Computed values

formula & symmetry & theory & average volume per atom [A^3/atom] & experiment \\
\hline
ordered Ta₁.₅Nb₀.₅O₅ & Pm & DFT (PBE) & 18 & - \\
monoclinic Ba₂BiTaO₆ & - & r2SCAN meta-GGA & 16 & - \\
ordered Al₀.₅Ga₀.₅As & Cm & PET-MAD-S 1.6+D3(BJ) (machine-learned potential) & 23 & - \\
orthorhombic PdS2 & Pbca & rVV10 & 20 & volume 18.99 Å³/atom (diffraction) \\
GeIn₂Te₄ & R-3m & DFT-LDA & 29 & - \\
GeBiSbSe₄ & R3m & DFT-LDA & 26 & - \\
RuCo₂NiSi₈ & Cm & DFT (PBEsol) & 13 & - \\
ScBN2 & P3m1 & DFT (PBE) & 10 & - \\